Simulation summary

crystal & space group & case & method & volume [A^3/atom] & experiment \\
\hline
rhombohedral BiZn$_{3}$Ca$_{3}$As$_{2}$H$_{3}$ & R3 & - & DFT-PBEsol & 18 & - \\
rhombohedral ZrHfCO & R3m & - & GAM & 13 & - \\
tetragonal Mn$_{2}$B & I4/mcm & - & MS0 & 8 & volume 9.29 Å³/atom (diffraction) \\
orthorhombic Al$_{2}$In$_{2}$AsSb$_{3}$ & Pmm2 & - & DFT-r2SCAN & 30 & - \\
orthorhombic ordered Sr$_{2}$Sb$_{0.25}$As$_{0.75}$ & Amm2 & - & HSEsol & 33 & - \\
trigonal Pt$_{4}$S$_{3}$Se$_{3}$Te$_{2}$ & P3m1 & - & rVV10 & 23 & - \\
tetragonal AlCu$_{2}$Ni & I4/mmm & - & DFT-r2SCAN & 12 & - \\
tetragonal SSe$_{2}$ & P4$_{1}$2$_{1}$2 & - & DFT-PBEsol & 25 & - \\
orthorhombic GaLaO$_{3}$ & Pnma & - & r²SCAN+D4 & 12 & volume 11.74 Å³/atom (diffraction) \\
orthorhombic NiRuW$_{2}$ & Pmm2 & uniaxial strain ε = +1% along [001] & DFT-PBEsol & 14 & - \\
tetragonal Al$_{5}$ScN$_{6}$ & P$\bar{4}$m2 & - & PET-OMat-S (machine-learned potential) & 11 & - \\
LaPd4Cu & Cmmm & - & HSE12s+SOC & 18 & - \\
cubic Cu$_{4}$AgTa & F$\bar{4}$3m & - & EAM (force field) & 14 & - \\
rhombohedral BiAuS$_{2}$ & R$\bar{3}$m & +0.75% (0001) biaxial strain & WC & 29 & - \\
LaCo2Ag & P4/mmm & - & MACE-MPA-0 (machine-learned potential) & 17 & - \\
L12 Rh$_{3}$Ta & - & uniaxial strain ε = -2.4% along [110] & DFT-PBEsol & 14 & unstrained Rh3Ta (Pm-3m): volume 14.38 Å³/atom (diffraction) \\
rhombohedral ScLaCS & R3m & - & MS-PBEl & 19 & - \\
orthorhombic SnHgCu$_{2}$S$_{2}$Te$_{2}$ & Fmm2 & - & DFT (LDA) & 24 & - \\
monoclinic NbTlOBr$_{4}$ & C2 & P = 2 GPa & rVV10 & 26 & - \\
monoclinic TaLuO$_{4}$ & P2/c & - & HSE03 & 12 & volume 11.92 Å³/atom (diffraction) \\
Ba2SrLa4O9 & R3 & - & BEEF-vdW & 20 & - \\
orthorhombic SnCdO$_{3}$ & Cmcm & - & SevenNet-0 (machine-learned potential) & 13 & - \\
orthorhombic CsHO & Cmc2$_{1}$ & -3% (001) biaxial strain & DFT-r2SCAN & 18 & - \\
monoclinic ICl & P2$_{1}$/c & - & rVV10 & 33 & volume 35.72 Å³/atom (diffraction) \\